cubic boron nitride, under uniaxial strain of +3.6% in the [111] direction, other dimensions fixed by DD-RSH-CAM -> computed band gap 6.56 eV; vs experiment: unstrained BN (zincblende, F-43m): band gap = 6.4 eV (300 K, indirect)
S2SeSi2 (Cc, #9), in the Ge2SeS2 lattice by DFT-HSE06 -> computed smallest direct gap 2.921 eV
Cd3Se2Sn2Te3 (R3m, #160) by r2SCAN+rVV10 -> energy of formation -0.43 eV/atom
AlInP2 (P3m1, #156), uniaxially strained by -2.25% along [0001] by GW (G₀W₀@r2SCAN) -> computed band gap 2.41 eV; vs experiment: Al0.5In0.5P (alloy, F-43m): smallest direct gap = 2.69 eV (film, 5 K)
AgCuZnSiSe4 (I-4) by PET-OMat-S (machine-learned potential) -> lowest optical phonon at the zone centre (negative if imaginary) 41.07 cm⁻¹
BiNa3Nb2O9 (P-3m1, #164) by LAK (remark: doubtful) -> hole mass (harmonic mean over directions) 1.556 m_e
B4Ga3P7 (I-4m2, #119), (100)-plane biaxial strain: -3% by DFT-PBEsol -> lowest optical phonon at the zone centre (negative if imaginary) 79.30 cm⁻¹
Co2RuSn (Fm-3m) by DFT-r2SCAN -> volume 14.0 Å³/atom